Calculated properties

At the GGA-PBEsol level, ScZnAu4 (space group Cmmm) (remark: without LO-TO splitting) shows a highest zone-center phonon of 232 cm-1.
According to GGA-PBEsol, NaSbSSe (space group No. 160) (same cell size and shape as NaIrSSe) has a theoretical smallest direct gap of 0.756 eV.
At the TM level, Cd7HgSe8 (space group No. 156) shows a theoretical band gap of 0.44 eV.
According to LDA, CaAl2C2 (space group No. 164) has an elastic constant C13 of 52.86 GPa, an elastic constant C33 of 260.3 GPa, an elastic constant C44 of 117.3 GPa, a Poisson's ratio (Hill average) of 0.164, a longitudinal speed of sound in a polycrystal of 9.734 km/s and a transverse speed of sound in a polycrystal of 6.173 km/s.
At the r2SCAN+SOC level, MnSb2O6 (space group No. 162) shows a largest spin moment on one atom of 4.591 μB and a largest orbital moment on one atom, in size of 0.001 μB. Measurements on MnSb2O6 (P321) find an ordered moment of 4.12 μB (for Mn, 6 K, neutron powder diffraction).
At the GGA-PBEsol level, orthorhombic NiGe (space group No. 62) shows an electron-phonon coupling constant λ of 0.210 and an electrons' mean free path at 300 K of 13.35 nm.
According to HISS, Mg2HfTiO6 (space group No. 146) ([0001] axis strained uniaxially by +1.5%) has a theoretical smallest direct gap of 6.325 eV.
At the GGA-PBEsol level, η-Ti3N2 (space group R-3m) (at 4.5 GPa) shows a theoretical band gap of 0.00 eV.
At the r²SCAN level, Cd2Al2O5 (space group No. 160) (remark: without LO-TO splitting) shows a highest zone-center phonon of 704 cm-1.
According to HSE06+D3(BJ), ThSe2Cl2 (space group No. 12) (+3% biaxial strain in (001), no Poisson relaxation) has a theoretical band gap of 1.86 eV.
At the SevenNet-0+D3(BJ) (machine-learned potential) level, RbZnSb (space group No. 194) shows a bulk modulus of 23 GPa.
According to HSE06+D3, InSe (space group No. 12) ([001] axis strained uniaxially by -1.5%) has a theoretical smallest direct gap of 2.017 eV, an energy relative to the unstrained cell of 0.171 meV/atom and a uniaxial stress, positive in tension of -0.097 GPa. Experiment gives unstrained InSe (rhombohedral, R3m) a smallest direct gap of 1.35 eV.
At the r²SCAN level, Ta2VFeCo2 (space group No. 12) shows a volume of 12.9 Å³/atom.
According to HSE, Ba3MgN (space group No. 221) has a Poisson's ratio (Hill average) of 0.233, a longitudinal speed of sound in a polycrystal of 3.562 km/s, a transverse speed of sound in a polycrystal of 2.102 km/s and an elastic Debye temperature of 209.0 K.
At the r²SCAN level, K2AuBr2Cl2 (space group No. 65) (-1.5% equibiaxial strain in (001)) shows a density of states within about 0.2 eV of the Fermi level of 0.433 states/eV per atom, an energy relative to the unstrained cell of 1.432 meV/atom and a mean in-plane stress, positive in tension of -0.554 GPa.
According to rMS-RPBEl, Cu2CdI4 (space group No. 121) has a volume of 35.5 Å³/atom.
According to r²SCAN, MnPtCu2 (space group I4/mmm) (+4.5% uniaxial strain along [110], other dimensions held) (remark: without LO-TO splitting) has a highest zone-center phonon of 219 cm-1.
According to LDA, Li4SrN2 (space group No. 141) has a theoretical band gap of 1.06 eV.
According to GGA-PBEsol, Al4P2AsSb (space group No. 115) has an electron effective mass of 0.27 m_e.
According to PET-OMAD-S (machine-learned potential), SrMg2InSn (space group No. 107) (remark: without LO-TO splitting) has a highest zone-center phonon of 231 cm-1.
According to GGA-PBEsol, LaMgAg (space group I4/mmm) (remark: without LO-TO splitting) has a highest zone-center phonon of 264 cm-1.
At the GGA-PBEsol level, MgLaCu2Ge2 (space group P-3m1) (on the lattice of MgLaPd2Ge2) shows a resistivity from phonons at 300 K (in the basal plane) of 28.03 μΩ cm, a resistivity from phonons at 300 K (along c) of 24.13 μΩ cm, an electron-phonon coupling constant λ of 0.410 and an electrons' mean free path at 300 K of 6.697 nm.
According to GGA-PBEsol, TaNbAs2P2 (space group No. 8) has a formation energy of -0.65 eV/atom.
At the r²SCAN level, Ta2CB (space group P-3m1) shows a volume of 12.4 Å³/atom.